Calculations on cubic K2Pb2O3 in No. 199 with GGA-PBE yield a mean atomic volume of 22.9 Å³/atom. When it is measured, the volume is 21.31 Å³/atom (diffraction). Calculations on trigonal K2CuIO6 in No. 164 with r²SCAN yield a max. atomic moment of 0.92 μ_B, a saturation magnetization of 0.00 T and a magnetic energy difference ΔE = E_other − EFM (lowest-energy other order) of -5.3 meV per magnetic atom. With r²SCAN+rVV10, we obtain for triclinic Mg8O7F2 in No. 2 a G-modulus of 93.2 GPa and an E of 225 GPa. Calculations on trigonal magnesium molybdate in No. 152 with r²SCAN+U yield a magnetic moment per atom of 0.00 μ_B/atom.